DFT results

1. monoclinic zirconium oxide in P2_1/c: r²SCAN theoretical band gap 4.16 eV; vs measured: band gap 5.5 eV
2. PbSnTe2 (lead tin telluride) in Pmm2: r²SCAN theoretical band gap 0.35 eV
3. SnSi7C5Ge3 in Pm, +0.75% biaxial strain in the (010) plane: GGA-PBEsol theoretical band gap 0.00 eV
4. TiRuO4 (titanium ruthenium oxide) in P-42_1m: TPSS theoretical band gap 0.00 eV